Within GGA-PBE, mullite-type Bi2Ga4O9 is found to have a G (polycrystalline average) of 49.1 GPa, an orientation-averaged Young's modulus of 124 GPa, a Poisson's ratio of a randomly oriented polycrystal of 0.259, an elastic tensor component C11 of 121 GPa, an elastic tensor component C12 of 61.1 GPa and an elastic tensor component C13 of 47.9 GPa.
Measurements on Na2S (Fm-3m) find a C11 of 81.4 GPa (antifluorite) and a C12 of 33.4 GPa (antifluorite). Within HSE06 hybrid DFT, antifluorite Na2S is found to have a G (polycrystalline average) of 19.3 GPa, an orientation-averaged Young's modulus of 47.7 GPa, a Poisson's ratio of a randomly oriented polycrystal of 0.237, an elastic tensor component C11 of 57.3 GPa, an elastic tensor component C12 of 16.7 GPa and an elastic tensor component C13 of 16.7 GPa.
Experimentally, Re (P63/mmc) has a shear modulus of 176 GPa (polycrystal, 293 K), a Young's modulus of 463 GPa, a Poisson's ratio of 0.26 (hcp), a C11 of 612.6 GPa (single crystal, 298 K), a C12 of 275.3 GPa (hexagonal, single crystal, 298 K) and a C13 of 207.8 GPa (hexagonal, single crystal, 298 K). hcp Re was studied in B3LYP, where its G (polycrystalline average) equals 174 GPa, its orientation-averaged Young's modulus equals 449 GPa, its Poisson's ratio of a randomly oriented polycrystal equals 0.294, its elastic tensor component C11 equals 647 GPa, its elastic tensor component C12 equals 245 GPa and its elastic tensor component C13 equals 203 GPa.
Within PBE+D3, h-LuMnO3 in P6_3cm, #185 is found to have a G (polycrystalline average) of 74.2 GPa, an orientation-averaged Young's modulus of 193 GPa, a Poisson's ratio of a randomly oriented polycrystal of 0.304, an elastic tensor component C11 of 223 GPa, an elastic tensor component C12 of 114 GPa and an elastic tensor component C13 of 125 GPa.
In experiments on DyO4V (I41/amd), the C11 is 242 GPa and the C12 is 50 GPa. DyO4V in I4_1/amd, #141 was studied in r2SCAN meta-GGA, where its G (polycrystalline average) equals 54.6 GPa, its orientation-averaged Young's modulus equals 146 GPa, its Poisson's ratio of a randomly oriented polycrystal equals 0.333, its elastic tensor component C11 equals 265 GPa, its elastic tensor component C12 equals 50.9 GPa and its elastic tensor component C13 equals 90.9 GPa.
As measured, Mg2Sn (Fm-3m) has a shear modulus of 34.2 GPa (single crystal, isotropic average of measured single-crystal elastic constants), a C11 of 82.4 GPa (300 K) and a C12 of 20.8 GPa (sound velocities). Within B3LYP, antifluorite Mg2Sn in Fm-3m, #225 is found to have a G (polycrystalline average) of 33.6 GPa, an orientation-averaged Young's modulus of 80.0 GPa, a Poisson's ratio of a randomly oriented polycrystal of 0.190, an elastic tensor component C11 of 83.5 GPa, an elastic tensor component C12 of 22.7 GPa and an elastic tensor component C13 of 22.7 GPa.
Within B3LYP, L12 ZrRh3 in Pm-3m is found to have a G (polycrystalline average) of 115 GPa, an orientation-averaged Young's modulus of 292 GPa, a Poisson's ratio of a randomly oriented polycrystal of 0.269, an elastic tensor component C11 of 331 GPa, an elastic tensor component C12 of 152 GPa and an elastic tensor component C13 of 152 GPa.
TiOCl in Pmmn was studied in rVV10, where its G (polycrystalline average) equals 32.2 GPa, its orientation-averaged Young's modulus equals 78.3 GPa, its Poisson's ratio of a randomly oriented polycrystal equals 0.217, its elastic tensor component C11 equals 150 GPa, its elastic tensor component C12 equals 14.4 GPa and its elastic tensor component C13 equals 20.4 GPa.